Computed values

ordered Ba₀.₅Sr₀.₅ThN₂ (P-6m2); r2SCAN+rVV10; theoretical band gap: 0.86 eV
PdBrCl (P2₁); rev-vdW-DF2; formation energy from the elements: -0.46 eV per atom
BaAg₂GeS₄ (I-42m); r2SCAN+rVV10; average electron effective mass: 0.24 m_e
La₃BS₆ (Cmc2₁); r2SCAN, of the electrons alone, at long wavelengths; index of refraction: 2.428; birefringence: 0.085
CaLa2GeCl4 (P-3m1); r2SCAN with spin-orbit coupling; VB-edge spin splitting Δ_v from r2SCAN: 0.000 meV; r2SCAN Rashba coefficient α_R at the valence band maximum: 0.00 eV Å; spin splitting at the bottom of the conduction band with the r2SCAN meta-GGA: 0.000 meV; Rashba parameter at the conduction band minimum (r2SCAN): 0.00 eV Å; valley splitting Δ_v of the valence band edge at the r²SCAN level: 0.000 meV
Tl₂CdAs₂Te₅ (R3m); HSE06 with spin-orbit coupling; valley splitting Δ_v of the valence band edge at the HSE06 level: 99 meV; HSE06 lowest direct band gap minus fundamental band gap, both including spin–orbit coupling: 0.15 eV
antiperovskite Ca₃GeN; DFT (PBEsol); mass density: 3.20 g/cm³; density of states at the Fermi level: 0.86 per eV per atom
CaTi₂Al₁₄Si₆ (Fd-3m); DFT (PBEsol); mass density: 3.07 g/cm³; density of states at the Fermi level: 0.44 per eV per atom
K₂Au (I4/mmm); r2SCAN+rVV10; V/N: 41.5 Å³ per atom
EuAgCl₄ (I4₁/a); r2SCAN+rVV10; maximum magnetic moment on an individual atom: 6.34 Bohr magnetons; magnetic polarization J: 0.47 T; abs((N_↑ − N_↓)/(N_↑ + N_↓)) at E_F: 92 %; energy of the lowest non-ferromagnetic order relative to the ferromagnetic state: 6 meV per magnetic atom
TaMoS₄ (R3m); r2SCAN+rVV10; maximum magnetic moment on an individual atom: 0.27 Bohr magnetons; magnetic polarization J: 0.06 T; abs((N_↑ − N_↓)/(N_↑ + N_↓)) at E_F: 43 %; energy of the lowest non-ferromagnetic order relative to the ferromagnetic state: 0.0 meV per magnetic atom
Mg2B2O5 (P-1); r2SCAN+rVV10; mass density: 2.95 g/cm³; E_hull (compound itself excluded from the hull): -16 meV atom⁻¹; cohesion energy: 6.28 eV per atom [experiment: density 2.92 g/cm³ (triclinic)]
ordered Zr₀.₅Ti₀.₅Se₂ (P2/c); r2SCAN+rVV10; V/N: 24.6 Å³ per atom [experiment: Zr0.5Ti0.5Se2 (P2/m): volume 23.13 Å³/atom (diffraction)]
Rb₂ZrBr₆ (Fm-3m); r2SCAN+rVV10; V/N: 33.1 Å³ per atom
KNO₂F(NO₃) (Amm2); HSE06 hybrid DFT; theoretical direct band gap: 3.91 eV
β-strontium cyanamide; HSE06 hybrid DFT; theoretical band gap: 4.44 eV
Rb₂MoO₂F₄ (Ama2); r2SCAN meta-GGA; mass density: 4.14 g/cm³; E_hull (compound itself excluded from the hull): -64 meV atom⁻¹; cohesion energy: 4.61 eV per atom
Rb₂BiCl₃F₂ (P2₁/m); r2SCAN+rVV10; formation energy from the elements: -2.25 eV per atom
LiPd₂B (Amm2); r2SCAN meta-GGA; magnetic moment: 0.00 Bohr magnetons per atom
ordered Na₀.₂₅Li₀.₇₅I (Pca2₁); r2SCAN+rVV10 (remark: without LO-TO splitting); highest phonon wavenumber at q = 0 (without LO–TO splitting): 326 1/cm
Sr₃P₄ (Fdd2); r2SCAN meta-GGA; electron density-of-states effective mass: 0.987 m_e; electron effective mass in the lightest direction: 0.46 m_e; maximum directional electron effective mass: 1.84 m_e; vertical energy gap from the conduction band edge to the next band up: 0.12 eV; valence-band DOS effective mass: 4.709 m_e; smallest principal effective mass of holes: 1.834 m_e
BaThTe4 (Cmcm); r2SCAN+rVV10; mass density: 6.58 g/cm³; E_hull (compound itself excluded from the hull): 45 meV atom⁻¹; cohesion energy: 4.53 eV per atom; density of states at the Fermi level: 0.12 per eV per atom
CaInBr₃ (Cmcm); r2SCAN+rVV10; heavier-carrier mean m*: 1.65 m_e; heavier-to-lighter carrier mean effective mass ratio: 3.17
CaAlSiN₃ (CASN) (Cm); r2SCAN meta-GGA; magnetic moment: 0.00 Bohr magnetons per atom
KCu2TaSe4 (Ama2); r2SCAN+rVV10, averaged at 300 K; mean hole effective mass m_h*: 1.20 m_e
CaHgGa (P-6m2); r2SCAN, from the optical spectrum; free-carrier plasma energy: 5.44 eV
Ru₂HfGa (Fm-3m); r2SCAN meta-GGA; V/N: 15.2 Å³ per atom
inverse perovskite Ca₃TlN; DFT (PBE); formation energy from the elements: -0.63 eV per atom
La₇Ge₂As₅ (Cmmm); PBEsol, Reuss's bound at 300 K; Reuss-averaged bulk modulus at 300 K (PBEsol): 65.5 GPa
YbHgSn (P63mc); r2SCAN meta-GGA; magnetic moment: 0.00 Bohr magnetons per atom
LiI₃ (C2); r2SCAN+D4; magnetic moment: 0.00 Bohr magnetons per atom
TiFe₃ (Fm-3m); DFT (PBEsol); electron-phonon resistivity at 300 K along the direction of highest conductivity: 21.56 μΩ·cm; mean spin polarization of the phonon-limited electrical conductivity: -62 %; absolute value of the average spin polarisation of the phonon-limited current: 62 %; highest spin polarisation of the phonon-limited conductivity along any direction: 62 %